Calculated properties

formula, space group, case, functional, result, measured
YAP (YAlO3), -, "neutral Al vacancy (V_Al), supercell of 40 atoms", r2SCAN, theoretical largest gap near EF 5.837 eV; theoretical E_gap (HOMO-LUMO) 0.000 eV, -
tetragonal Pb2SeTe, "P4mm, #99", -, rSCAN, theoretical largest gap near EF 0.653 eV; theoretical E_gap (HOMO-LUMO) 0.653 eV, "PbSe0.5Te0.5 (alloy, Fm-3m): band gap = 0.3 eV (300 K, optical gap)"
Ge5Si7, R3, "Sn substituting for Ge (site 5 of 5), 1 in 10", GFN1-xTB (tight binding), theoretical largest gap near EF 0.248 eV; theoretical E_gap (HOMO-LUMO) 0.248 eV, -
trigonal AlSb, "P3m1, #156", +2.25% biaxial strain in the (0001) plane, r2SCAN, theoretical largest gap near EF 1.011 eV; theoretical E_gap (HOMO-LUMO) 1.011 eV, unstrained AlSb (F-43m): band gap = 1.62 eV (300 K)
rhombohedral SnSi4C5, "R3m, #160", "Ge dopant on a Si site (Ge_Si) (site 4 of 4), 1 out of 28", HSE06@PBE, theoretical largest gap near EF 1.880 eV; theoretical E_gap (HOMO-LUMO) 1.880 eV, -
BiSbTe3, -, "Cl substituting for Te (next to 2 Bi and 1 Sb) in a sheet, 1 in 12", SCAN, theoretical largest gap near EF 0.540 eV; theoretical E_gap (HOMO-LUMO) 0.000 eV, -
HfSiO4, P-6m2, "N substituting for O (next to 1 Si), 1 in 24", HSE06, theoretical largest gap near EF 2.667 eV; theoretical E_gap (HOMO-LUMO) 2.538 eV; M_tot per cell 1 μ_B; largest atomic spin magnetic moment 0.566 μ_B, undoped HfSiO4 (amorphous): band gap = 6.0 eV
elpasolite Rb2NaYF6, -, -, PBE, theoretical largest gap near EF 6.523 eV; theoretical E_gap (HOMO-LUMO) 6.523 eV, -
orthorhombic CaMgAsI, "Pmm2, #25", -, B3LYP, theoretical largest gap near EF 2.357 eV; theoretical E_gap (HOMO-LUMO) 2.357 eV, -
SrMg2Sb2, P-3m1, "Ag substituting for Mg, 1 in 12", PBEsol, theoretical largest gap near EF 0.814 eV; theoretical E_gap (HOMO-LUMO) 0.000 eV, -
trigonal InGaSe2, "P-3m1, #164", -1.2% biaxial strain in the (0001) plane, LDA, theoretical largest gap near EF 0.468 eV; theoretical E_gap (HOMO-LUMO) 0.468 eV, -
orthorhombic Ta2O5, "Cmmm, #65", "F dopant on an O site (F_O) (site 1 of 3), 1 out of 20", r2SCAN, theoretical largest gap near EF 2.686 eV; theoretical E_gap (HOMO-LUMO) 0.000 eV, undoped Ta2O5 (phase not stated): band gap = 4.0 eV (approximate)
monoclinic SnGe3O8, "P2, #3", "neutral Ge vacancy (V_Ge) (site 1 of 3), supercell of 24 atoms", PBEsol, theoretical largest gap near EF 1.524 eV; theoretical E_gap (HOMO-LUMO) 0.062 eV, -
monoclinic PbSb2O3S3, "Cm, #8", "neutral O vacancy (V_O) (site 1 of 2), supercell of 27 atoms", HSE06@PBE, theoretical largest gap near EF 1.681 eV; theoretical E_gap (HOMO-LUMO) 1.681 eV, -
Y2AlN3, R3, -, PBE, theoretical largest gap near EF 2.583 eV; theoretical E_gap (HOMO-LUMO) 2.583 eV, -
monoclinic GaAl5P6, "Cm, #8", "neutral P vacancy (V_P) (site 5 of 6), supercell of 36 atoms", PBE, theoretical largest gap near EF 0.995 eV; theoretical E_gap (HOMO-LUMO) 0.000 eV, -